Calculated properties

With PBEsol, we obtain for BSeTiZr (R3m, rhombohedral) an electrical resistivity at 300 K of 36 micro-ohm cm.

With r2SCAN, we obtain for CsRbK2Au2Sb2 (Pm) a mean atomic volume of 37 A^3/atom.

With r²SCAN+D3(BJ), we obtain for Se5S3 (P1) (at 4 GPa) a computed direct gap Eg,dir of 1.357 eV.

Calculations on AuBaCaLa₂ (P4/mmm, tetragonal) with mBEEF yield a mean atomic volume of 42 A^3/atom.

With MACE-MPA-0 (machine-learned potential), we obtain for Br₄KRb₂Tl (P2/m, monoclinic) an E_form of -1.7 eV per atom.

Calculations on LiI (P63mc) with PET-OMat-S (machine-learned potential) yield a mean atomic volume of 33 A^3/atom. In experiments on LiI (Fm-3m), the volume is 27.00 Å³/atom (diffraction).

Calculations on InAl3NAs3 (P3m1) with LDA yield a computed band gap of 0.0 eV.

With r²SCAN+rVV10, we obtain for CsCl-type CoSi (Pm-3m) (+4.5% shear strain between [001] and [110]) a total magnetic moment per atom of 0.5 μ_B/atom.